Simulation summary

HgPbTe₂ in R3̄m, rhombohedral by rSCAN -> density of states N(E) averaged over approximately EF ± 0.2 eV 0.308 states/eV per atom, ⟨vF⟩ 6.080 10⁵ m/s
Cu2MgSiS4 in P-3m1 by MACE-MPA-0 (machine-learned potential) -> volume per atom 20 Å^3/atom; vs measured: Cu2MgSiS4 (Pmn21): volume 18.83 Å³/atom (293 K, diffraction)
GeO₈Si₂Sn in P3, trigonal, +1.6% (0001) biaxial strain by rigid-ion Morse (force field) -> E(ε) − E(0) 3.489 meV atom⁻¹, average in-plane stress (tensile positive) 1.709 GPa
Li₂NbO₆V in Amm2, orthorhombic by PBE -> formation energy per atom -2.4 eV per atom